| formula | space group | case | observed | functional | result |
|---|---|---|---|---|---|
| Cu₄Sb | I4/m, no. 87 | - | - | GGA-PBEsol | min. optical phonon freq. at Γ (imag. as negative) 106.9 cm-1 |
| Heusler NbRu₂Al | - | +1.5% (001) biaxial strain | - | rev-vdW-DF2 | min. optical phonon freq. at Γ (imag. as negative) 189.3 cm-1 |
| Sn₂GeSi | C2, no. 5 | - | - | GGA-PBEsol | min. optical phonon freq. at Γ (imag. as negative) 50.35 cm-1 |
| GaAl3AsBi3 | P3m1 | - | - | GGA-PBEsol | min. optical phonon freq. at Γ (imag. as negative) 26.79 cm-1 |
| L12 TaCo₃ | Pm-3m, no. 221 | (001) plane strained biaxially by +1.5%, remaining dimensions unchanged | - | GGA-PBEsol | min. optical phonon freq. at Γ (imag. as negative) 161.8 cm-1 |
| Sc₂SbAsO₆ | R3m, no. 160 | - | - | MACE-MPA-0 (machine-learned potential) | min. optical phonon freq. at Γ (imag. as negative) 71.08 cm-1 |
| lithium niobite | P6₃/mmc, no. 194 | under uniaxial strain of -2% in the [11-20] direction | - | GGA-PBEsol | min. optical phonon freq. at Γ (imag. as negative) 69.46 cm-1; relative permittivity ε_r (electronic contribution, averaged over directions) 8.483; static refractive index n(0) averaged over directions 2.913 |
| CaIn2O4 | Fd-3m | - | - | r2SCAN+D3(BJ) | min. optical phonon freq. at Γ (imag. as negative) 93.51 cm-1; relative permittivity ε_r (electronic contribution, averaged over directions) 3.706; static refractive index n(0) averaged over directions 1.925; birefringence n_∥ − n_⊥ relative to the optic axis 0.000 |
| Nb₃Co | Fm-3m, no. 225 | - | - | optB88-vdW | min. optical phonon freq. at Γ (imag. as negative) 169.4 cm-1 |
| InAl₂AsP₂ | P3m1, no. 156 | - | - | r²SCAN | min. optical phonon freq. at Γ (imag. as negative) 59.32 cm-1 |
| Ag₂In₂Sb | P-3m1, no. 164 | - | - | MACE-MPA-0 (machine-learned potential) | min. optical phonon freq. at Γ (imag. as negative) 50.52 cm-1 |
| beta-germanium nitride | - | [1-100]–[11-20] shear strain: +2.4% | unstrained Ge3N4 (Fd-3m): refractive index 2.4 (Brillouin scattering combined with laser ultrasonics) | r²SCAN | min. optical phonon freq. at Γ (imag. as negative) 112.4 cm-1; relative permittivity ε_r (electronic contribution, averaged over directions) 4.778; static refractive index n(0) averaged over directions 2.186 |
| full-Heusler NbFe₂Al | - | +2% (110) biaxial strain | - | r²SCAN | min. optical phonon freq. at Γ (imag. as negative) 227.9 cm-1 |
| LiAgAl₂Se₃Te | P1, no. 1 | - | - | GGA-PBEsol | min. optical phonon freq. at Γ (imag. as negative) 41.10 cm-1; relative permittivity ε_r (electronic contribution, averaged over directions) 6.564; static refractive index n(0) averaged over directions 2.562 |
| ZrPtAg | I4mm, no. 107 | fixed TiPtAg cell | - | r²SCAN | min. optical phonon freq. at Γ (imag. as negative) 155.0 cm-1 |
| ZnN₂F₂ | C2/m, no. 12 | - | - | rVV10 | min. optical phonon freq. at Γ (imag. as negative) 58.07 cm-1 |
| K3AuSeS | R3c | - | - | r2SCAN+D3(BJ) | min. optical phonon freq. at Γ (imag. as negative) 50.30 cm-1; relative permittivity ε_r (electronic contribution, averaged over directions) 3.473; static refractive index n(0) averaged over directions 1.863; birefringence n_∥ − n_⊥ relative to the optic axis 0.347 |
| sodium thioantimonate | P-43m, no. 215 | - | - | GGA-PBEsol | min. optical phonon freq. at Γ (imag. as negative) 53.15 cm-1 |
| Ti₂GaN | R-3m, no. 166 | [1-100]–[0001] shear strain: +2.25% | - | PET-OMat-S (machine-learned potential) | min. optical phonon freq. at Γ (imag. as negative) 123.6 cm-1 |
| RbCdYBr₅Cl | P1, no. 1 | - | - | r²SCAN | min. optical phonon freq. at Γ (imag. as negative) 32.94 cm-1; relative permittivity ε_r (electronic contribution, averaged over directions) 2.870; static refractive index n(0) averaged over directions 1.694 |
| SiGe | P3m1 | +4.5% biaxial strain in the (0001) plane, other dimensions held | - | r²SCAN | min. optical phonon freq. at Γ (imag. as negative) 61.38 cm-1 |
| SnSi₉ | I-4, no. 82 | - | - | GFN1-xTB (tight binding) | min. optical phonon freq. at Γ (imag. as negative) 98.92 cm-1 |
| CrRu2Ga | Fm-3m | on the lattice of CrMn2Ga | - | GGA-PBEsol | min. optical phonon freq. at Γ (imag. as negative) 270.3 cm-1 |
| RbO₂Cl | Cmcm, no. 63 | [001]–[100] shear strain: +3.6% | - | r2SCAN+D4 | min. optical phonon freq. at Γ (imag. as negative) 24.24 cm-1; relative permittivity ε_r (electronic contribution, averaged over directions) 2.485; static refractive index n(0) averaged over directions 1.577 |
| GaAl₄SbAs₄ | Imm2, no. 44 | at 6 gigapascals | - | r²SCAN | min. optical phonon freq. at Γ (imag. as negative) 56.71 cm-1 |
| Ba₂Cd₂O₂SeTe | P3m1, no. 156 | fixed Ba₂Zn₂O₂SeTe cell | - | r2SCAN+D3(BJ) | min. optical phonon freq. at Γ (imag. as negative) 46.46 cm-1; relative permittivity ε_r (electronic contribution, averaged over directions) 5.361; static refractive index n(0) averaged over directions 2.315 |
| Sr₄PbTe₅ | I4/mmm, no. 139 | - | - | GGA-PBEsol | min. optical phonon freq. at Γ (imag. as negative) 21.14 cm-1; relative permittivity ε_r (electronic contribution, averaged over directions) 8.957; static refractive index n(0) averaged over directions 2.993 |
| CdZnSeTe | P3m1, no. 156 | -1.5% (0001) biaxial strain | - | PET-MAD-S 1.6 (machine-learned potential) | min. optical phonon freq. at Γ (imag. as negative) 26.73 cm-1 |
| ZrOsIrAl | F-43m, no. 216 | - | - | PET-OMAD-S (machine-learned potential) | min. optical phonon freq. at Γ (imag. as negative) 167.9 cm-1 |
| Li3AgCl4 | R3m | - | - | PET-OMat-S (machine-learned potential) | min. optical phonon freq. at Γ (imag. as negative) 30.53 cm-1 |
| CsKO₂Cl | Cm, no. 8 | fixed CsRbO₂Cl cell | - | GGA-PBEsol | min. optical phonon freq. at Γ (imag. as negative) 53.13 cm-1 |
| BeHgZnSe3 | Imm2 | - | - | HSE06 | min. optical phonon freq. at Γ (imag. as negative) 33.88 cm-1 |